Compound; Space group; Case; Method; Result; experiment
InScO3; R32; -; DFT (PBE); "lowest optical phonon at the zone centre (negative if imaginary) 148.5 cm⁻¹; mean electronic relative permittivity 4.772; long-wavelength refractive index (mean over directions) 2.185; birefringence (extraordinary less ordinary index) -0.081"; -
YAlO3; R-3c; +3.38% shear strain between [0001] and [1-100]; DFT (PBEsol); "lowest optical phonon at the zone centre (negative if imaginary) -53.46 cm⁻¹; mean electronic relative permittivity 4.280; long-wavelength refractive index (mean over directions) 2.069"; "unstrained YAlO3 (orthorhombic distorted perovskite (Pbnm), Pnma): electronic permittivity = 3.677 (single crystal, along a, 300 K, spectroscopic ellipsometry); unstrained YAlO3 (orthorhombic, Pnma): refractive index = 1.938 (single crystal, at 589 nm, birefringent)"